We ran DFT-PBEsol on Co₆HfZr₂Si₆ (#12) and found that its density of states N(E) averaged over approximately EF ± 0.4 eV is 0.581 states/eV per atom. We ran DFT-PBE on AlB₅P₆ (#189) (under 4 GPa pressure) (remark: doubtful) and found that its density of states N(E) averaged over approximately EF ± 0.4 eV is 0.101 states/eV per atom. When L10 PtFe (under 6 GPa pressure) is calculated with DFT-PBEsol, the density of states N(E) averaged over approximately EF ± 0.4 eV is 1.139 states/eV per atom and the maximum site-projected spin moment is 2.852 Bohr magnetons. Measurements on PtFe (P4/mmm) find an ordered moment of 2.8 μB (for Fe, by neutron diffraction, on a bulk sample). When Ge₂C (#156) (under 4 GPa pressure) is calculated with GFN1-xTB (tight binding), the density of states N(E) averaged over approximately EF ± 0.4 eV is 0.133 states/eV per atom.